Formula  Symmetry  Functional  Bulk modulus B_0 [GPa]  observed
Ti2Be2Ga  P4/mbm  DFT-r2SCAN  132  -
cubic Er3InN  No. 221  DFT-PBEsol  101  -
Y3N2  R-3m  DFT-r2SCAN  100  -
monoclinic Cr2Si2O7  No. 12  r²SCAN+U+rVV10  197  -
orthorhombic La3ZnO6  No. 36  DFT-r2SCAN  110  -
Pt  Fm-3m  DFT-PBEsol  288  bulk modulus = 277 GPa (equation of state from compression to 100 GPa)
orthorhombic BaCu(CO3)F2  No. 57  r²SCAN+U+rVV10  78  -
tetragonal Fe3CoAl4  No. 123  DFT-r2SCAN  145  -
trigonal Ni3Be2Si  No. 164  r²SCAN+rVV10  212  -
monoclinic MgRhP  No. 14  r²SCAN+rVV10  123  -
triclinic Ba2Nb2O7  No. 2  DFT-r2SCAN  40  -
rhombohedral Mg3In2S6  No. 146  DFT-r2SCAN  37  -